First-principles data

Q: What does r2SCAN meta-GGA give for CdO₇Si₂Zr in C2?
A: The calculated band gap is 4.29 eV.

Task: estimate the BEEF-vdW result for Ag₃AuHg₂O₈ in P-1 (-1% uniaxial deformation along [100]).
Answer: calculated band gap 0.78 eV

Task: estimate the MS-B86bl result for Mn3Si4 in I4/mmm (spins alternating (110) planes) (remark: doubtful: it includes the strain energy of another functional's geometry).
Answer: energy relative to the ferromagnetic start 15.65 meV per Mn atom

Task: estimate the rVV10 result for Ca₂CdO₂S₂Zn in P3m1.
Answer: hole mass (harmonic mean over directions) 0.582 m_e, shear modulus (Hill average) 31.24 GPa, Young's modulus (Hill average) 81.68 GPa, elastic constant C11 118.0 GPa and elastic constant C12 51.17 GPa

Task: estimate the r2SCAN meta-GGA result for AlCa₄CdNi₄ in Pmmm.
Answer: formation energy -0.22 eV per atom

Task: estimate the PBEsol+SOC result for Ce2PtRh5B2 in I4/mmm.
Answer: calculated band gap 0.00 eV

Q: What does HSE06 hybrid DFT give for Hf₄IrZn₃ in Pmmm?
A: The lowest optical phonon at the zone centre (negative if imaginary) is 47.11 cm⁻¹.

Task: estimate the r2SCAN meta-GGA result for Bi₂LaNi in P4/nmm.
Answer: density of states within about 0.2 eV of the Fermi level 0.651 states/eV per atom

Q: What does r2SCAN meta-GGA give for B20 CrSi ((111)-plane biaxial strain: +3%) (remark: doubtful: the average over energy may be far from the value at the Fermi level itself, and can even change the other way)?
A: The density of states within about 0.2 eV of the Fermi level is 1.032 states/eV per atom.

Q: What does BLYP give for BaW2O4 in I41/amd (remark: doubtful: it includes the strain energy of another functional's geometry)?
A: The formation energy is -1.64 eV per atom.

Task: estimate the DFT (PBEsol) result for Föppl-structure LiO (remark: without LO-TO splitting).
Answer: highest zone-center phonon frequency 830 cm⁻¹
In the lab, LiO (P63/mmc) shows a highest zone-centre phonon of 790 cm⁻¹ (powder, Raman).

Task: estimate the B3LYP result for tetragonal O₃W in P4/ncc (+1.2% uniaxial deformation along [100]).
Answer: calculated band gap 2.08 eV
Experiment gives unstrained O3W (phase not stated) a band gap of 2.8 eV (orthorhombic).

Task: estimate the PET-OMat-S (machine-learned potential) result for CoSn₅U in P4/mmm.
Answer: shear modulus (Hill average) 22.92 GPa, Young's modulus (Hill average) 61.70 GPa, elastic constant C11 91.98 GPa, elastic constant C12 65.52 GPa, elastic constant C13 45.01 GPa and elastic constant C33 105.5 GPa

Task: estimate the SevenNet-0 (machine-learned potential) result for BaO₆Ta₄ in P4/mmm.
Answer: bulk modulus 147 GPa

Task: estimate the MS2 result for BaPt₂Sb₂ in I4/mmm (remark: doubtful: it includes the strain energy of another functional's geometry).
Answer: formation energy -0.74 eV per atom

Q: What does DFT (PBEsol) give for epsilon-In₂S₃ (-0.75% uniaxial deformation along [0001])?
A: The volume is 21.9 Å³ per atom.
Measurements on unstrained In2S3 (R-3c) find a volume of 21.83 Å³/atom (diffraction).